DFT results

- HfNbInC (P3̄m1, No. 164): r2SCAN meta-GGA lattice parameter a 3.246 angstrom, unit-cell parameter c 14.61 angstrom, volumetric mass density 9.916 g/cc, mean nearest-neighbour distance 2.432 angstrom
- Cu₃SbTe₂S₂ (Cmm2, No. 35): SevenNet-0 (machine-learned potential) (remark: doubtful: it relaxed to a cell whose proportions differ from the given one's by over 8%) heat of formation -0.2 eV per atom
- kesterite-type CZTSe, -1% biaxial strain in the (001) plane: PET-MAD-S 1.6 (machine-learned potential) mean κ_lat (T = 300 K) 5.761 W m-1 K-1, κ_L perpendicular to c at 300 K 5.667 W m-1 K-1, c-axis κ_lat at 300 K 5.950 W m-1 K-1, mean κ_lat of the monoisotopic crystal at T = 300 K 5.817 W m-1 K-1 [lab value: unstrained Cu2ZnSnSe4 (I-4): thermal conductivity = 3.2 W/(m K)]
- AlGa₂P₃Ge₃S₃ (P31m, No. 157): HSE06+D3(BJ) heat of formation -0.5 eV per atom
- HfZrMo2 (P4/mmm), on the lattice of HfTaMo2: DFT (PBEsol) density of states N(E) averaged over approximately E_F ± 0.2 eV 1.479 states/eV per atom, mean Fermi speed 4.307 10⁵ m/s, free-carrier plasma energy averaged over all directions 8.341 eV, ab-plane unscreened plasma frequency 8.282 eV, unscreened plasma frequency along c 8.458 eV, mean ρ_0 × λ over crystal directions 4.129 10⁻¹⁶ Ω m²
- Pb₃Sn₂Se₂Te₃ (R3m, No. 160): PET-OMAD-S (machine-learned potential) heat of formation -0.4 eV per atom
- ordered Mg₀.₇₅Zn₁.₂₅Ge (P4̄3m, No. 215): DFT (PBEsol) heat of formation -0.1 eV per atom
- TaRu₃B (Pm3̄m, No. 221): MS1 heat of formation -0.3 eV per atom
- LaHf₂Ga₂ (I4/mmm, No. 139): DFT (PBEsol) compression modulus 88 GPa
- zinc-blende boron phosphide (F4̄3m, No. 216): PBEsol on HSE06 bands with spin–orbit coupling spherically averaged electron mobility μ_n (300 K) 1502 cm²/(V s), electron mobility μ_e in the loading direction at T = 300 K 1502 cm²/(V s), average electron mobility perpendicular to the stress at 300 K 1502 cm²/(V s), one-third of the trace of the hole mobility tensor at 300 K 1112 cm²/(V s), hole mobility parallel to the applied stress at 300 K 1112 cm²/(V s), average hole mobility perpendicular to the stress at 300 K 1112 cm²/(V s) [lab value: electron mobility = 40 cm²/(V s) (zincblende, 300 K, approximate), hole mobility = 500 cm²/(V s) (zincblende, 300 K, heavy holes)]
- YBiO₂I₂ (P4mm, No. 99): SevenNet-l3i5+D3(BJ) (machine-learned potential) average volume per atom 24 A^3/atom
- Cs₃AuO (cesium auride oxide) (Pm3̄m, No. 221): r2SCAN meta-GGA heat of formation -0.8 eV per atom
- CaCdZn2S4 (Amm2): MACE-MPA-0+D3(BJ) (machine-learned potential) heat of formation -1.0 eV per atom
- ordered HgS₀.₂₅Se₀.₂₅Te₀.₅ (Amm2, No. 38): r2SCAN0 average volume per atom 31 A^3/atom
- ordered AgI₀.₇₅Cl₀.₂₅ (Pm3̄m, No. 221): HSE06 hybrid DFT (remark: doubtful: it includes the strain energy of another functional's geometry) mixing energy relative to AgCl and AgI in the Fm3̄m structure 15.21 meV atom⁻¹
- Pb2Cd3STe4 (R3m): rMS-RPBEl average volume per atom 38 A^3/atom
- NaHgBiBr₃Cl₃ (P1, No. 1): r2SCAN+D4 effective mass of electrons 1.55 m₀
- Co₄Al₃Si (P4/mmm, No. 123): DFT (PBEsol) elastic tensor component C13 157.8 GPa, elastic tensor component C33 266.7 GPa, elastic tensor component C44 145.3 GPa, maximum atom-resolved spin moment 0.465 μ_B, Poisson's ratio (Voigt–Reuss–Hill average) 0.273, polycrystalline longitudinal sound velocity 7.292 km/s
- K3NbO4 (I4/mmm): r2SCAN meta-GGA average volume per atom 16 A^3/atom
- LiZrPdGa (F4̄3m, No. 216), on the lattice of LiZrPdAl: PBE0 theoretical E_gap 1.7 eV
- HgP₂ (P6₃/mmc, No. 194): r2SCAN meta-GGA (remark: doubtful: it relaxed to a cell whose proportions differ from the given one's by over 8%) average volume per atom 24 A^3/atom
- V₂MoCr (Fm3̄m, No. 225): PET-OMAD-S (machine-learned potential) isotropic shear modulus μ (Hill approximation) 48.31 GPa, Hill-averaged Young's modulus 134.7 GPa, elastic tensor component C11 335.5 GPa, elastic tensor component C12 149.6 GPa, elastic tensor component C44 30.18 GPa, Poisson's ratio (Voigt–Reuss–Hill average) 0.394
- AgF₂H (P6₃/mmc, No. 194): PET-MAD-S 1.6 (machine-learned potential) elastic tensor component C44 1.91 GPa, Poisson's ratio (Voigt–Reuss–Hill average) 0.466, polycrystalline longitudinal sound velocity 3.385 km/s, v_t (polycrystal) 0.856 km/s, Debye temperature (elastic) 121.1 K
- Tl₂SnPbS₃ (Cm, No. 8): PET-MAD-S 1.6 (machine-learned potential) heat of formation -0.5 eV per atom
- ordered Ga₀.₅Al₀.₅As₀.₅Sb₀.₅ (Pmm2, No. 25), -1.6% biaxial strain in the (001) plane: r2SCAN meta-GGA theoretical min. direct gap 0.690 eV
- SrYGa₂ (Amm2, No. 38): SCAN+rVV10 (remark: doubtful: the average over energy may be far from the value at the Fermi level itself, and can even change the other way) density of states N(E) averaged over approximately E_F ± 0.2 eV 0.584 states/eV per atom
- ZrV₃C₄ (Pmm2, No. 25): DFT (PBEsol) density of states N(E) averaged over approximately E_F ± 0.2 eV 0.554 states/eV per atom, isotropic shear modulus μ (Hill approximation) 57.17 GPa, Hill-averaged Young's modulus 156.7 GPa, Poisson's ratio (Voigt–Reuss–Hill average) 0.370, polycrystalline longitudinal sound velocity 7.460 km/s, v_t (polycrystal) 3.388 km/s
- Cd4HgSe5 (I-4): r2SCAN meta-GGA (remark: doubtful) c-axis κ_lat at 300 K 1.736 W m-1 K-1
- HfPdCu₄ (F4̄3m, No. 216): PET-OMat-S (machine-learned potential) lowest zone-center optical phonon frequency (negative if imaginary) 101.7 1/cm
- LaCo2B2 (I4/mmm), -2% biaxial strain in the (001) plane: DFT (PBEsol) electron-phonon resistivity at 300 K 19 μΩ-cm [lab value: unstrained LaCo2B2 (I4/mmm): resistivity = 70 μΩ cm (polycrystal, 300 K, DC four-probe)]
- HfSe3 (P21/m), +0.75% shear strain between [100] and [010]: DFT-LDA theoretical min. direct gap 0.527 eV
- PbCdS₂ (Amm2, No. 38): rVV10 heat of formation -0.5 eV per atom